* K2S5 [P212121], electrons: HSE06 with spin–orbit coupling thermoelectric power at 300 K and a carrier density of 1e+18 cm⁻³ -572 uV/K, thermoelectric power at 300 K and a carrier density of 1e+19 cm⁻³ -376 uV/K, thermoelectric power at 300 K and a carrier density of 1e+20 cm⁻³ -195 uV/K, thermoelectric power at 300 K and a carrier density of 1e+21 cm⁻³ -56 uV/K
* iron tantalum oxide FeTa2O6 [P4_2/mnm], temperature: 300 K: r2SCAN+U frequency below which phonons contribute 50% of κL in 100 nm grains 90 cm^-1, frequency below which phonons contribute 90% of κL in 100 nm grains 286 cm^-1
* copper oxide CuO [P4_2/mmc]: r²SCAN ω_max 639 cm^-1, average phonon frequency ⟨ω⟩ 332 cm^-1, Debye temp. (from avg. phonon frequency) 638 K, largest gap in the vibrational density of states (VDOS) 0 cm^-1, energy of zero-point lattice vibrations 61.8 meV per atom, isochoric specific heat capacity (298 K) 0.495 kJ/(kg K) [measured: CuO (C2/c): Debye temperature 390 K (calorimetric, low-temperature heat capacity)]
* Cs2SnAs2 [Ibam], holes: HSE06 with spin–orbit coupling thermoelectric power at 300 K and a carrier density of 1e+18 cm⁻³ 499 uV/K, thermoelectric power at 300 K and a carrier density of 1e+19 cm⁻³ 304 uV/K, thermoelectric power at 300 K and a carrier density of 1e+20 cm⁻³ 131 uV/K, thermoelectric power at 300 K and a carrier density of 1e+21 cm⁻³ 64 uV/K
* tin tantalum niobium oxide SnTaNbO6 [Cm], CB electrons: HSE06 with spin–orbit coupling thermoelectric power at 900 K and a carrier density of 1e+18 cm⁻³ -707 uV/K, thermoelectric power at 900 K and a carrier density of 1e+19 cm⁻³ -509 uV/K, thermoelectric power at 900 K and a carrier density of 1e+20 cm⁻³ -314 uV/K, thermoelectric power at 900 K and a carrier density of 1e+21 cm⁻³ -137 uV/K
* KZn4Sb3O12 [R3], at 600 K: r²SCAN force from third-order IFCs as % of that from second-order IFCs at classical thermal displacements 22, % of heat-carrying phonon scattering from 4ph processes 12, Wigner coherence term as a percentage of total κL 18
* Zr-Ir compound Zr5Ir3 [P6_3/mcm]: r²SCAN Zr-projected ⟨ωph⟩ 151 cm^-1, Ir-projected ⟨ωph⟩ 96 cm^-1
* BaGe6N8 [Imm2]: r²SCAN √⟨u²⟩ per Cartesian component for Ba at 298 K 0.104 Å, √⟨u²⟩ per Cartesian component for Ge at 298 K 0.059 Å, √⟨u²⟩ per Cartesian component for N at 298 K 0.080 Å